InBP2 (P-4m2); PET-MAD-S 1.6 (machine-learned potential); volume 17.8 Å³/atom
hexagonal ScCo$_3$P$_2$ (P6/mmm); GGA-PBE; volume 12.4 Å³/atom
orthorhombic Lu$_3$Pt$_2$CoBi$_3$ (Imm2); PET-OMat-S (machine-learned potential); volume 23.6 Å³/atom
B2 LiAu, +3% (111) biaxial strain; r²SCAN (remark: doubtful); volume 15.3 Å³/atom
ZnSnS2 (P-6m2); rev-vdW-DF2; volume 27.6 Å³/atom
orthorhombic W$_3$MoC$_4$ (Imm2); MACE-MPA-0 (machine-learned potential); volume 10.3 Å³/atom
TiSi (Cmmm), +1% uniaxial strain along [100]; GGA-PBEsol; volume 14.1 Å³/atom
Nb$_2$CGe MAX phase (P6$_3$/mmc); r²SCAN; volume 14.3 Å³/atom
B2 NiAl; GGA-PBE; volume 12.1 Å³/atom [experiment: volume = 11.96 Å³/atom (diffraction)]
orthorhombic Ba$_2$MnOs$_4$Si$_4$ (Cmcm); GGA-PBE; volume 19.7 Å³/atom
hexagonal WSSe (P$\bar{6}$m2); PBE+D3(BJ); volume 18.6 Å³/atom
β-GaAlO$_3$, -3% (001) biaxial strain; PET-MAD-S 1.6 (machine-learned potential); volume 9.6 Å³/atom